Simulation summary

r²SCAN predicts that BaPbMn2O6 (P-6m2) has a net moment of 0.6 μB per atom.
PBEsol predicts that trigonal PdCo2 (P-3m1) ((0001) in-plane biaxial strain of +1.5%) has a net moment of 1.3 μB per atom.
r²SCAN gives Sr2CaMn3O9 (Fmm2) a net moment of 0.6 μB per atom.
PBEsol predicts that L12 FePd3 has a net moment of 1.1 μB per atom. Experiment gives it a saturation moment per atom of 1.09 μB (Cu3Au type, 0 K, ordered state).
PBE predicts that monoclinic Cr2Nb3N5 (C2/m) ((100) in-plane biaxial strain of +3.6%) has a net moment of 0.5 μB per atom.
PBE gives tetragonal Cr4ZrN5 (I4/mmm) (at the lattice parameters of ZrTi4N5) a net moment of 1.1 μB per atom.
r²SCAN gives tetragonal CrNi2Ba5O10 (I4/mmm) a net moment of 0.2 μB per atom.
PBE gives tetragonal NbRuSr2O6 (P4/mmm) ((110) in-plane biaxial strain of +1.6%) a net moment of 0.1 μB per atom.
PBE predicts that hexagonal Pd3MnB2C2 (P-6m2) has a net moment of 0.2 μB per atom.
PBE+U gives trigonal NiCdCuF6 (P-31c) a net moment of 0.3 μB per atom.
PBE gives RuCoNi (P3m1) (+3% biaxial strain in the (0001) plane) a net moment of 0.6 μB per atom.
LDA predicts that hexagonal CrPCl (P-6m2) (at 2 GPa) has a net moment of 0.7 μB per atom.
PBE+U gives LuCoO3 perovskite (Pnma) a net moment of 0.0 μB per atom.
PBE predicts that CoFe2O4 (Fd-3m) (at 20 GPa) has a net moment of 0.7 μB per atom. Experimentally, CoFe2O4 (spinel, Fd-3m) at ambient pressure has a saturation moment per atom of 0.529 μB (0 K).
revPBE gives tetragonal Bi2VSr (I4/mmm) a net moment of 0.7 μB per atom.
MS2 predicts that tetragonal Mn2LaSi2 (I4/mmm) has a net moment of 0.8 μB per atom. When it is measured, the net moment is 0.688 μB/atom (give or take 0.08, the ferromagnetic component of a canted order, at 3 K, by neutron diffraction, on a powder).
SCAN gives monoclinic TiNbO4 (P21/c) a net moment of 0.2 μB per atom.
PBEsol gives trigonal In2AuCo2 (P3m1) (remark: doubtful) a net moment of 0.4 μB per atom.
PBE predicts that MnFe4Ni11 (Cm) has a net moment of 1.3 μB per atom.
HSE06 predicts that monoclinic NbMn3Li2O8 (C2/m) has a net moment of 0.3 μB per atom.
PBE gives cubic Fe2ReSi (Fm-3m) (at the lattice parameters of MnFe2Si) a net moment of 0.6 μB per atom.
PBE+U gives orthorhombic VLiPO5 (Aem2) a net moment of 0.1 μB per atom.
WC predicts that NbVO4 (Cmmm) (+0.75% uniaxial strain along [001]) has a net moment of 0.3 μB per atom.
r²SCAN gives monoclinic CoNaSi2O6 (C2/c) a net moment of 0.0 μB per atom.
MS2 gives orthorhombic GaFe2 (Cmmm) a net moment of 0.0 μB per atom.
LDA predicts that orthorhombic CuRh (Pmma) has a net moment of 0.1 μB per atom.
rSCAN predicts that cubic SnNiRhMn (F-43m) ((111) in-plane biaxial strain of +3%) has a net moment of 1.2 μB per atom. As measured, unstrained SnNiRhMn (L2_1 Heusler, Fm-3m) has a saturation moment per atom of 1.01 μB.
HSE06 predicts that Na3LiFe4Se8 (P1) has a net moment of 0.0 μB per atom.
LAK predicts that hexagonal RhCo (P-6m2) has a net moment of 1.4 μB per atom.
PBEsol predicts that RuCo (C2/m) (+2.25% uniaxial strain along [010]) has a net moment of 0.5 μB per atom.
BLYP predicts that tetragonal NiFe2Co (P4/mmm) has a net moment of 1.8 μB per atom.
PBE predicts that trigonal NiFe5 (P-3m1) has a net moment of 2.2 μB per atom.